formula	space group	functional	remark	result	observed
TcCoAl4	P4/mmm	r2SCAN	-	largest atomic moment 0.95 μB; magnetisation 0.14 T; size of the spin polarisation at Fermi level 3 %; lead of parallel spins over the best other order 4 meV per magnetic atom	-
InNi<sub>6</sub>Po<sub>2</sub>	I4mm, #107	r2SCAN	-	largest atomic moment 0.30 μB; magnetisation 0.00 T; size of the spin polarisation at Fermi level 5 %	-
L10 NiFe	P4/mmm, #123	PBE	-	largest atomic moment 2.67 μB; magnetisation 1.68 T; size of the spin polarisation at Fermi level 46 %; lead of parallel spins over the best other order 76 meV per magnetic atom	Fe0.5Ni0.5 (alloy, Fm-3m): ordered moment 2.6 μB (for Fe, neutron diffraction and magnetometry); NiFe (fcc, Fm-3m): saturation magnetisation 1.6 T
Fe<sub>2</sub>ThSiP	P4/mmm, #123	r2SCAN	-	largest atomic moment 1.41 μB; magnetisation 0.00 T; size of the spin polarisation at Fermi level 0.0 %; lead of parallel spins over the best other order -157 meV per magnetic atom	-
Al<sub>4</sub>ZnMn<sub>3</sub>	P4/nmm, #129	r2SCAN	the magnetic order is undecided	largest atomic moment 3.12 μB; magnetisation 0.00 T; size of the spin polarisation at Fermi level 0.0 %; lead of parallel spins over the best other order -24 meV per magnetic atom	-
SnZnNi<sub>2</sub>La<sub>4</sub>	I4/mcm, #140	r2SCAN	the magnetic order is undecided	largest atomic moment 0.12 μB; magnetisation 0.01 T; size of the spin polarisation at Fermi level 0.0 %; lead of parallel spins over the best other order 0.7 meV per magnetic atom	-
YMn2Si2	I4/mmm	r2SCAN	-	largest atomic moment 2.37 μB; magnetisation 0.00 T; size of the spin polarisation at Fermi level 0.0 %; lead of parallel spins over the best other order -28 meV per magnetic atom	ordered moment 2.4 μB (for Mn, 80 K, neutron powder diffraction)
RhOsMoV	P2/m, #10	r2SCAN	the magnetic order is undecided	largest atomic moment 0.24 μB; magnetisation 0.00 T; size of the spin polarisation at Fermi level 0.0 %; lead of parallel spins over the best other order -2 meV per magnetic atom	-
ordered CrTe<sub>0.5</sub>Se<sub>0.5</sub>	P4/mmm, #123	r2SCAN	-	largest atomic moment 3.81 μB; magnetisation 1.09 T; size of the spin polarisation at Fermi level 100 %; lead of parallel spins over the best other order 24 meV per magnetic atom	-
Cr3Si-type PtTi<sub>3</sub>	-	r²SCAN+rVV10	the magnetic order is undecided	largest atomic moment 0.41 μB; magnetisation 0.09 T; size of the spin polarisation at Fermi level 3 %; lead of parallel spins over the best other order -9 meV per magnetic atom	-
Eu<sub>2</sub>TeF<sub>2</sub>	I4/mmm, #139	r2SCAN	the magnetic order is undecided	largest atomic moment 6.75 μB; magnetisation 1.48 T; lead of parallel spins over the best other order 0.0 meV per magnetic atom	-
Co<sub>3</sub>La	C2/m, #12	r2SCAN	-	largest atomic moment 1.87 μB; magnetisation 0.73 T; size of the spin polarisation at Fermi level 34 %; lead of parallel spins over the best other order 16 meV per magnetic atom	-
MoFeP	Pnma	r2SCAN	the magnetic order is undecided	largest atomic moment 0.44 μB; magnetisation 0.00 T; size of the spin polarisation at Fermi level 0.0 %; lead of parallel spins over the best other order -4 meV per magnetic atom	-
UThSi	P2<sub>1</sub>/m, #11	r2SCAN	-	largest atomic moment 1.70 μB; magnetisation 0.33 T; size of the spin polarisation at Fermi level 35 %; lead of parallel spins over the best other order 14.1 meV per magnetic atom	-
PaGdBa<sub>2</sub>O<sub>6</sub>	P2<sub>1</sub>/c, #14	r2SCAN	the magnetic order is undecided	largest atomic moment 6.85 μB; magnetisation 0.00 T; lead of parallel spins over the best other order 0.0 meV per magnetic atom	-
Ni<sub>4</sub>NdSr<sub>2</sub>	R-3m, #166	r2SCAN	4f moments left out; the magnetic order is undecided	largest atomic moment 0.34 μB; magnetisation 0.00 T; size of the spin polarisation at Fermi level 0.0 %; lead of parallel spins over the best other order -2.3 meV per magnetic atom	-
spinel CrLiGeO<sub>4</sub>	Imma, #74	r²SCAN+U	-	largest atomic moment 2.43 μB; magnetisation 0.00 T; lead of parallel spins over the best other order -12 meV per magnetic atom	-
NiRhIr2	I-4m2	r2SCAN	the magnetic order is undecided	largest atomic moment 0.71 μB; magnetisation 0.26 T; size of the spin polarisation at Fermi level 12 %; lead of parallel spins over the best other order 1 meV per magnetic atom	-
AlNi<sub>2</sub>Gd<sub>2</sub>	Immm, #71	r2SCAN	the magnetic order is undecided	largest atomic moment 7.14 μB; magnetisation 0.00 T; size of the spin polarisation at Fermi level 0.0 %; lead of parallel spins over the best other order -2 meV per magnetic atom	-
tetragonal Mn2Sb	P4/nmm	r2SCAN	the magnetic order is undecided	largest atomic moment 4.24 μB; magnetisation 0.18 T; size of the spin polarisation at Fermi level 52 %; lead of parallel spins over the best other order -70 meV per magnetic atom	ordered moment 2.1 μB (Cu2Sb type, for Mn, Mn1 site, antiparallel to Mn2), saturation magnetisation 0.29 T (293 K)
Th<sub>3</sub>N<sub>3</sub>H<sub>2</sub>	R3m, #160	r²SCAN+rVV10	-	largest atomic moment 0.09 μB; magnetisation 0.08 T; size of the spin polarisation at Fermi level 73 %; lead of parallel spins over the best other order 59 meV per magnetic atom	-
CaN	C2/m, #12	r²SCAN+rVV10	-	largest atomic moment 0.25 μB; magnetisation 0.00 T; lead of parallel spins over the best other order -74 meV per magnetic atom	-
V<sub>2</sub>Nb<sub>3</sub>GeSi<sub>2</sub>	Cmcm, #63	r2SCAN	the magnetic order is undecided	largest atomic moment 0.44 μB; magnetisation 0.00 T; size of the spin polarisation at Fermi level 0.0 %; lead of parallel spins over the best other order -2 meV per magnetic atom	-
Ba2FeO4	I4/mmm	r²SCAN+U	the magnetic order is undecided	largest atomic moment 3.49 μB; magnetisation 0.44 T; size of the spin polarisation at Fermi level 100 %; lead of parallel spins over the best other order 1 meV per magnetic atom	-
triuranium disilicide	P4/mbm, #127	r2SCAN	-	largest atomic moment 2.13 μB; magnetisation 0.00 T; size of the spin polarisation at Fermi level 0.0 %; lead of parallel spins over the best other order -21 meV per magnetic atom	-
Al<sub>4</sub>Ga<sub>4</sub>Cr<sub>4</sub>Er	I4/mmm, #139	r2SCAN	4f moments left out	largest atomic moment 2.83 μB; magnetisation 0.00 T; size of the spin polarisation at Fermi level 0.0 %; lead of parallel spins over the best other order -386 meV per magnetic atom	-
BaScSb	I4/mmm	PBE	-	largest atomic moment 0.38 μB; magnetisation 0.09 T; size of the spin polarisation at Fermi level 51 %; lead of parallel spins over the best other order 7 meV per magnetic atom	-
FeLaGe<sub>3</sub>	I4mm, #107	r2SCAN	-	largest atomic moment 1.69 μB; magnetisation 0.14 T; size of the spin polarisation at Fermi level 7 %; lead of parallel spins over the best other order 49 meV per magnetic atom	-
RuCa	P4/mmm, #123	r²SCAN+rVV10	-	largest atomic moment 1.29 μB; magnetisation 0.00 T; size of the spin polarisation at Fermi level 0.0 %; lead of parallel spins over the best other order -184.4 meV per magnetic atom	-
Ag<sub>2</sub>Ni<sub>3</sub>Ge	P-3, #147	r²SCAN+rVV10	the magnetic order is undecided	largest atomic moment 0.08 μB; magnetisation 0.03 T; size of the spin polarisation at Fermi level 32 %; lead of parallel spins over the best other order 0.0 meV per magnetic atom	-
Cd<sub>3</sub>Ti<sub>2</sub>	P-3m1, #164	r²SCAN+rVV10	-	largest atomic moment 0.52 μB; magnetisation 0.00 T; size of the spin polarisation at Fermi level 0.0 %; lead of parallel spins over the best other order -8 meV per magnetic atom	-
CoTh2N3	Immm	r²SCAN+rVV10	-	largest atomic moment 0.39 μB; magnetisation 0.00 T; size of the spin polarisation at Fermi level 0.0 %; lead of parallel spins over the best other order -7 meV per magnetic atom	-